Simulation summary

Experiment gives unstrained NiTiSi (Pnma) a volume of 13.19 Å³/atom (diffraction). With DFT (PBEsol), we obtain for orthorhombic NiTiSi (No. 62) (-1.5% biaxial strain parallel to (010)) an average volume per atom of 12.6 Å³/atom.
As measured, PbTiO3 (Pm-3m) has a C11 of 234 GPa (cubic paraelectric, 783 K) and a C44 of 62 GPa (cubic paraelectric, 783 K). As measured, PbTiO3 (P4mm) has a Young's modulus of 81 GPa (298 K). Calculations on cubic lead titanium oxide with DFT (PBE) yield a VRH shear modulus G of 92.23 GPa, an E_Hill of 234.9 GPa, a stiffness matrix element C11 of 281.4 GPa, a stiffness matrix element C12 of 118.5 GPa and a stiffness matrix element C44 of 100.2 GPa.
Calculations on SiSn (P63mc) with PET-OMAD-S (machine-learned potential) yield a total energy with respect to the Cm structure of -113.0 meV atom⁻¹.
With rev-vdW-DF2, we obtain for W₃NbSe₅Te₃ (No. 8) (+1% biaxial strain parallel to (100)) (remark: doubtful) a DOS within ~0.4 eV of E_F of 0.307 states/eV per atom.
With revPBE+D3(BJ), we obtain for AlIn₂P₂Sb (No. 156) (remark: doubtful) a DOS within ~0.2 eV of E_F of 0.052 states/eV per atom.
With revPBE+D3(BJ), we obtain for Sn₂CSi₅ (No. 35) (-2.25% [010] uniaxial strain) an E(ε) − E(0) of 4.399 meV atom⁻¹ and an axial stress under uniaxial loading (tensile positive) of -3.189 GPa.
Calculations on W₂Nb₂As₃P₅ (No. 8) with TPSS (remark: doubtful: the average over energy may be far from the value at the Fermi level itself, and can even change the other way) yield a DOS within ~0.4 eV of E_F of 0.296 states/eV per atom.
Calculations on Ni₄CoSi₁₀ (No. 71) (+3% [001] uniaxial strain) with DFT (PBE) yield a DOS within ~0.4 eV of E_F of 0.243 states/eV per atom, an E(ε) − E(0) of 5.528 meV atom⁻¹ and an axial stress under uniaxial loading (tensile positive) of 4.747 GPa.
Measurements on In2Zn3S6 (P3m1) find a band gap of 2.8 eV (optical absorption). Calculations on In₂Zn₃S₆ (No. 156) with PBE+D3(BJ) (remark: doubtful: the gap is so narrow that the bands may be crossed or inverted) yield a calculated min. direct gap of 0.135 eV.
Experiment gives NbP (I41md) at ambient pressure a band gap of 0 eV (a metal, no gap). With hybrid DFT (HSE06), we obtain for NbP (niobium monophosphide) (No. 109) (P = 2 GPa) (remark: doubtful: the step to a band edge, which was taken from another method's bands, may not hold here) a calculated band-gap energy of 0.00 eV.
With PBE0@PBE, we obtain for a 2D sheet of BiSbTe₃ an electron affinity of 4.01 eV.
Calculations on a 2D sheet of SnPbO₂ (uniaxial strain of +0.75% parallel to the shortest primitive vector) with revPBE (remark: doubtful) yield an ionization potential of 5.38 eV.
With DFT (r2SCAN), we obtain for HgPt₂Te₃ (No. 164) a DOS within ~0.4 eV of E_F of 0.226 states/eV per atom.
Calculations on W₂Nb₂SSe₇ (No. 156) (P = 2 GPa) with GFN1-xTB (tight binding) yield a DOS within ~0.4 eV of E_F of 0.568 states/eV per atom.
With DFT (PBEsol), we obtain for TiNb (No. 65) a calculated band-gap energy of 0.00 eV.
Calculations on BaSrTi₂O₆ (BST 50/50) (No. 44) (+2.4% biaxial strain parallel to (010)) with rigid-ion Morse (force field) (remark: doubtful) yield an average volume per atom of 12.8 Å³/atom.